Compound  Theory  Volume [Å³/atom]  lab value
cubic spinel CuCr₂O₄  PET-OMat-S (machine-learned potential)  10.8  CuCr2O4 (I41/amd): volume 10.10 Å³/atom (293 K, diffraction)